Simulation summary

Compound; Symmetry; System; Method; Remark; Result; lab value
rutile VO2; P42/mnm; -; r2SCAN; doubtful: it includes the strain energy of another functional's geometry; E_form -2.62 eV atom⁻¹; formation enthalpy -713 kJ/mol, or -2.46 eV/atom (tetragonal)
NiSi2; Fm-3m; (111) surface, 9.4 Å film; r2SCAN; -; density of states within about 0.2 eV of the Fermi energy 0.320 states/eV per atom; -
Cd6ZnS7; R3; neutral Cd vacancy (site 2 of 2), 28-atom cell; PBE+D3(BJ); doubtful: the moment doesn't fit the electron count, so bands are partly filled on this k-mesh; "total spin magnetic moment of the cell 1.25 μ_B; largest single-site spin moment (m_max) 0.120 μ_B"; -
Mg3SSeTe(11-20); P3m1; 6.4 Å thick film; PBEsol; -; electron affinity χ 3.41 eV; -
InScO3; P3m1; (11-20) surface, 6.7 Å film; MACE-MPA-0+D3(BJ) (machine-learned potential); -; surface energy 1.65 J/m^2; -
PdPtTe2(11-20); P-3m1; 4.2 Å thick film; PBE; -; density of states within about 0.2 eV of the Fermi energy 1.147 states/eV per atom; -
wurtzite AlN; P6_3mc; -; PBE; -; computed Eg^dir 4.195 eV; band gap 6.02 eV (298 K, direct)
TiCoNiSi6; P3m1; Ru substituting for Co, 1 in 4; PBE; -; substitution energy 0.79 eV; -
ordered OsGe0.25Sn0.75; R3; -; MACE-MPA-0 (machine-learned potential); -; "isotropic shear modulus μ (Hill approximation) 75.73 GPa; Young's modulus (Voigt–Reuss–Hill average) 198.7 GPa; elastic stiffness coefficient c11 288.1 GPa; elastic stiffness coefficient c12 138.2 GPa; elastic stiffness coefficient c13 106.9 GPa; elastic stiffness coefficient c33 301.3 GPa"; -
ordered W0.25Mo0.75SeTe; Imm2; neutral interstitial Te (Te_i), 24 atoms/cell; rVV10; -; maximum host-atom displacement Δr_max 1.021 angstrom; -
zinc-blende AlP; F-43m; (110) surface, 3.9 Å film; PBE; -; electron affinity χ 3.74 eV; -
CoRu3Si8; Pm-3m; -; MACE-MPA-0 (machine-learned potential); -; average volume per atom 14.6 Å³ per atom; -
NiS(001); Fm-3m; 18.6 Å thick film; PBE; doubtful: it includes the strain energy of another functional's geometry; surface energy -0.12 J/m^2; -
RuNiAgAl2; I4mm; substitutional Pd impurity at the Ru site (PdRu), 1-in-5 replacement; AM05; doubtful: it includes the strain energy of another functional's geometry; substitution energy -1.19 eV; -
AgP2BiSe6; R-3; 2D sheet, thickness 1 layer; PBE+D3(BJ); -; computed energy gap 1.48 eV; bulk AgP2BiSe6 (R-3): band gap 1.4 eV (powder, 295 K, diffuse reflectance)
Sr4TeS3; Pm-3m; -; MACE-MPA-0 (machine-learned potential); -; average volume per atom 30.6 Å³ per atom; -